Simulation summary

- Hf<sub>3</sub>PtSe<sub>8</sub> [P-1, No. 2], C2/m order: r²SCAN0 theoretical band gap E<sub>g</sub> 1.5 eV
- HgLa<sub>2</sub>O<sub>2</sub>PdSb<sub>2</sub> [P-4m2, No. 115]: DFT-PBEsol theoretical band gap E<sub>g</sub> 0.0 eV
- Cr<sub>2</sub>N<sub>4</sub>NbTi [P2/m, No. 10], spins up-up-down: DFT-PBEsol theoretical band gap E<sub>g</sub> 0.0 eV
- Ca<sub>3</sub>Sn<sub>10</sub>Sr<sub>3</sub> [C2, No. 5]: DFT-r2SCAN theoretical band gap E<sub>g</sub> 0.0 eV
- ZnSnCl6 [R-3], +1.5% biaxial strain in the (0001) plane: DFT-PBEsol theoretical band gap E<sub>g</sub> 1.8 eV
- Ag<sub>2</sub>BaCaF<sub>2</sub>Te<sub>2</sub> [P4mm, No. 99]: evGW0@r²SCAN theoretical band gap E<sub>g</sub> 2.5 eV
- S<sub>10</sub>SnZr<sub>4</sub> [C2/m, No. 12]: HSE06+D3(BJ) theoretical band gap E<sub>g</sub> 1.5 eV
- CdO<sub>3</sub>Sn [R-3c, No. 167], +2% biaxial strain in the (0001) plane: PBEsol+D3(BJ) theoretical band gap E<sub>g</sub> 0.6 eV [measured: unstrained CdO3Sn (perovskite): band gap 3.0 eV]
- Cu<sub>2</sub>Rb<sub>2</sub>STe [Amm2, No. 38], +1.5% uniaxial strain along [010]: EV93 theoretical band gap E<sub>g</sub> 1.7 eV
- Fe<sub>5</sub>Ni<sub>6</sub>Si [C2/m, No. 12]: DFT-HSE06 theoretical band gap E<sub>g</sub> 0.0 eV
- Hf6Co4Cu5Au [Amm2]: optB88-vdW theoretical band gap E<sub>g</sub> 0.0 eV
- GaSb<sub>3</sub>SnZn [Imm2, No. 44]: HISS (remark: doubtful) theoretical band gap E<sub>g</sub> 0.6 eV
- CuIO<sub>2</sub>Sr<sub>2</sub> [R-3m, No. 166], -2.4% biaxial strain in the (0001) plane: evGW0@r²SCAN theoretical band gap E<sub>g</sub> 4.2 eV
- Ti<sub>4</sub>W<sub>5</sub> [I4/mmm, No. 139]: r²SCAN+SOC theoretical band gap E<sub>g</sub> 0.0 eV
- Au<sub>3</sub>In<sub>2</sub>Ni<sub>2</sub>Pd<sub>2</sub> [P-1, No. 2], P-1 order with 57% unlike pairs: vdW-DF theoretical band gap E<sub>g</sub> 0.0 eV
- Hg<sub>5</sub>Mg<sub>3</sub>S<sub>7</sub>Se [P3m1, No. 156], on the lattice of Cd3Hg5S7Se: DFT-HSE06 theoretical band gap E<sub>g</sub> 0.5 eV
- O<sub>4</sub>Sn<sub>2</sub>Ti [P4<sub>2</sub>/mbc, No. 135]: r²SCAN+D3(BJ)-ATM theoretical band gap E<sub>g</sub> 1.2 eV [measured: band gap 1.5 eV (powder, surface photovoltage spectroscopy)]
- Mn3Cr3Ge2 [R32]: DFT-r2SCAN theoretical band gap E<sub>g</sub> 0.0 eV
- Cs2KRbSe6 [Cm], on the lattice of Cs2KRbTe6: PBE0 theoretical band gap E<sub>g</sub> 2.5 eV
- PtAgF6 [R-3]: DFT-r2SCAN theoretical band gap E<sub>g</sub> 0.0 eV
- BrCs<sub>2</sub>I<sub>5</sub>K<sub>4</sub> [Amm2, No. 38], +5.4% shear strain between [001] and [010]: PBEsol+D3(BJ) theoretical band gap E<sub>g</sub> 3.6 eV
- Al<sub>5</sub>Rh [P4/mmm, No. 123]: DFT-HSE06 theoretical band gap E<sub>g</sub> 0.0 eV
- CdCu<sub>2</sub>GeSe<sub>2</sub>Te<sub>2</sub> [P1, No. 1], P1 order with 50% unlike pairs: DFT-PBEsol theoretical band gap E<sub>g</sub> 0.0 eV
- Si5CSn4 [R3m], -0.5% biaxial strain in the (11-20) plane: DFT (LDA) theoretical band gap E<sub>g</sub> 0.0 eV
- Ge<sub>2</sub>SeSnTe<sub>2</sub> [P-3m1, No. 164], +2% biaxial strain in the (11-20) plane: DFT-r2SCAN theoretical band gap E<sub>g</sub> 0.0 eV
- Ga<sub>2</sub>InSe<sub>4</sub> [P-42m, No. 111], +1.2% biaxial strain in the (100) plane: BEEF-vdW theoretical band gap E<sub>g</sub> 0.0 eV
- Cl<sub>2</sub>NbSe<sub>2</sub>, freestanding sheet, -2% uniaxial strain in its plane, at right angles to a shortest lattice vector: PBEsol+DMFT theoretical band gap E<sub>g</sub> 1.4 eV
- C10Br8N2 [P21/c], at 3 GPa: DFT (LDA) theoretical band gap E<sub>g</sub> 1.9 eV
- Ag<sub>2</sub>Al<sub>5</sub>CoCu<sub>2</sub> [Cm, No. 8]: HSE03 theoretical band gap E<sub>g</sub> 0.0 eV
- Tl2TeCl4Br2 [I4/mmm], on the lattice of Cs2TeCl4Br2: DFT-HSE06 theoretical band gap E<sub>g</sub> 3.1 eV
- AsBBaIr<sub>2</sub> [I4mm, No. 107], +3.6% shear strain between [110] and [001]: sX-LDA theoretical band gap E<sub>g</sub> 0.0 eV
- GeSb<sub>2</sub>Te<sub>4</sub> [R3m, No. 160], +1.5% shear strain between [1-100] and [0001]: optB88-vdW theoretical band gap E<sub>g</sub> 0.3 eV